{"compound": "β-Zr2N2S", "system": "(11-20) facet, film 3.6 angstroms in thickness", "method": "LDA", "ionization energy [eV]": 5.56}
{"compound": "MgCdZn2Si2O8", "space_group": "C2/m", "method": "TPSS", "remark": "doubtful: it includes the strain energy of another functional's geometry", "energy relative to the composition-weighted average of MgZnSiO4 and CdZnSiO4 in their Imma forms [meV per atom]": 15.59}
{"compound": "PtW", "space_group": "Pmma", "system": "(001) facet, film 15.0 angstroms in thickness", "method": "rev-vdW-DF2", "DOS within ~0.2 eV of EF [states/eV per atom]": 0.756}
{"compound": "CrSBr", "space_group": "Pmmn", "method": "LDA", "remark": "doubtful: the gap is so narrow that the bands may be crossed or inverted", "calculated bandgap [eV]": 0.04, "experiment": "band gap = 1.54 eV (FeOCl-type layered, scanning tunnelling spectroscopy)"}